Simulation summary

Compound & Space group & Case & Method & Calculated direct gap Eg,dir [eV] & experiment \\
\hline
Al4P2AsSb & Cm & - & DFT (PBE) & 0.960 & - \\
zinc blende SiGe & - & - & PBEsol0 & 2.945 & - \\
Sc2S2Se & I-4m2 & - & r2SCAN meta-GGA & 0.830 & - \\
Ga5Al3Se8 & P3m1 & +1% (0001) biaxial strain & HSE06@PBE & 1.719 & - \\
hexagonal antiperovskite SbBa3N & P6_3/mmc & - & r2SCAN meta-GGA & 1.121 & - \\
Ti2SnO6 & C222 & - & HSE06 hybrid DFT & 5.060 & - \\
LaAs3O9 & C2221 & - & r2SCAN meta-GGA & 3.614 & - \\
Cd3HgZn2Se6 & P3m1 & - & HSE06@PBE & 0.924 & - \\
Sn2BiTaO6 & Pmm2 & - & PBE0 & 3.268 & - \\
GaAl2Sb3 & Cc & - & HSE06@PBE & 1.533 & - \\
Li2SrSnS4 & I-42m & - & HSE06@PBE & 3.561 & band gap 3.1 eV (tetragonal) \\
MgHgZn2O4 & P3m1 & - & r2SCAN0 & 1.827 & - \\
LaTaO4 & P-4m2 & on the lattice of LuTaO4 & HSE06@PBE & 3.450 & - \\
matlockite-type BaFI & - & - & HSEsol & 4.998 & - \\
MgZn2O3 & P-3m1 & at 9 GPa & HSEsol & 3.720 & MgZn2O3 (alloy, P63mc): band gap 3.99 eV (film, optical transmission) \\
SiO2 & Ima2 & -2% uniaxial strain along [100] & HSE06@PBE & 7.669 & unstrained SiO2 (P42/mnm): optical gap 8.75 eV (single crystal, 290 K, optical absorption threshold) \\